DFT results

With r2SCAN, we obtain for Ba3Al2Sn2 [Immm] (+2.4% biaxial strain in the (001) plane) a lattice parameter a of 4.722 angstrom, a b lattice parameter of 5.406 angstrom, a length of lattice vector c of 20.43 angstrom, a mass density of 4.479 g/cm3, an avg. NN distance rNN of 3.109 angstrom and a distance from aluminum to the closest atom in its first coordination shell of 2.538 angstrom. In experiments on Ba3Al2Sn2 (Immm), a = 4.594, b = 5.23, c = 20.634 Å (diffraction, on the paper's own axes).

Calculations on Ga3PAs2 [Imm2] with PBEsol yield a lattice parameter a of 3.952 angstrom, a b lattice parameter of 11.85 angstrom, a length of lattice vector c of 5.579 angstrom, a mass density of 4.960 g/cm3 and an avg. NN distance rNN of 2.388 angstrom.

With PBE, we obtain for WVO4 [P21/c] (-1.6% biaxial strain in the (010) plane) a lattice parameter a of 5.480 angstrom, a b lattice parameter of 4.818 angstrom, a length of lattice vector c of 5.520 angstrom, a mass density of 7.610 g/cm3, an avg. NN distance rNN of 1.969 angstrom and a distance from tungsten to the closest atom in its first coordination shell of 1.956 angstrom.

Calculations on InAlN2 [Pmc21] with PBE yield a lattice parameter a of 3.323 angstrom, a b lattice parameter of 5.812 angstrom, a length of lattice vector c of 5.423 angstrom, a mass density of 5.385 g/cm3, an avg. NN distance rNN of 1.975 angstrom and a shortest In nearest-neighbor distance of 2.148 angstrom.

Calculations on CrNb3S6 [P6322] (no spin) with PBEsol yield a lattice parameter a of 5.684 angstrom, a length of lattice vector c of 11.63 angstrom, a mass density of 5.337 g/cm3 and an avg. NN distance rNN of 2.345 angstrom. In experiments on CrNb3S6 (sqrt3 x sqrt3 Cr-intercalated 2H-NbS2, P6322), a = 5.74, c = 12.108 Å (293 K, single crystal X-ray diffraction).

Calculations on Ba2OI2 [Ibam] with PBE yield a lattice parameter a of 7.787 angstrom, a b lattice parameter of 14.03 angstrom, a length of lattice vector c of 6.889 angstrom, a mass density of 4.806 g/cm3 and an avg. NN distance rNN of 2.981 angstrom. In experiments on Ba2OI2 (Ibam), a = 7.472 Å (single crystal, 173 K, single-crystal X-ray diffraction, on the paper's own axes).

Calculations on ordered NbAs0.5P0.5 [Cm] (-2% uniaxial strain along [001]) with PBEsol yield a lattice parameter a of 11.97 angstrom, a b lattice parameter of 3.410 angstrom, a length of lattice vector c of 9.921 angstrom, a mass density of 7.466 g/cm3, an avg. NN distance rNN of 2.530 angstrom and a distance from arsenic to the closest atom in its first coordination shell of 2.573 angstrom.

Calculations on Co5Ni2SiGe3 [P-6m2] (at 3 GPa) with PBEsol yield a lattice parameter a of 3.868 angstrom, a length of lattice vector c of 9.700 angstrom, a mass density of 8.693 g/cm3, an avg. NN distance rNN of 2.292 angstrom, a distance from silicon to the closest atom in its first coordination shell of 2.233 angstrom and a distance from Si to its farthest first-shell neighbor of 2.531 angstrom.